Computed values

r2SCAN+D3(BJ) run on Na4H4TeS3 (Cm) (remark: doubtful) finished: mean electronic dielectric constant ε_∞ = 4.893, long-wavelength refractive index n_∞ averaged over polarisation directions = 2.212
BEEF-vdW run on tricalcium silicate (P-43m, no. 215) (remark: without LO-TO splitting) finished: highest-frequency Γ mode without LO–TO splitting = 890 cm^-1
GGA-PBEsol run on NiAs-type niobium monosulfide finished: atomic volume = 15.1 Å3/atom [experimental value: volume 15.42 Å³/atom (diffraction)]
GGA-PBEsol run on LaZnSi (Imma) finished: atomic volume = 21.6 Å3/atom
HSE run on RhPdZnAl (P4mm), at 3 GPa finished: atomic volume = 13.4 Å3/atom
GGA-PBEsol run on Cd2Zn4S2TeSe3 (C2, no. 5) finished: theoretical E_g (direct) = 0.862 eV
GGA-PBEsol run on MgPdCuGa (F-43m) finished: ΔH_f = -0.43 eV/atom
HSE run on Cd2SePo (I-42d) finished: theoretical E_gap = 0.61 eV
DFT-LDA run on ZnBiP (I2_12_12_1, no. 24) finished: atomic volume = 22.4 Å3/atom
HSE06+D3 run on ZrAs2O6F2 (P-3m1, no. 164) finished: density = 3.661 g/cm³, mean distance to the closest neighbouring atom = 1.700 Å, unit-cell edge length a = 5.683 Å, lattice parameter c = 6.084 Å, avg. NN distance at the Zr site (6 neighbors) = 2.061 Å
PBEsol+DMFT run on Pb2SnNbO6 (R3m, no. 160) finished: largest lasting magnetic moment of any d shell in the paramagnetic regime = 0.273 μ_B, maximum instantaneous local moment of a d shell = 1.453 μ_B, mass enhancement factor = 1.205
HSEsol run on V2CuS4 (Imm2), at 10 GPa finished: atomic volume = 14.5 Å3/atom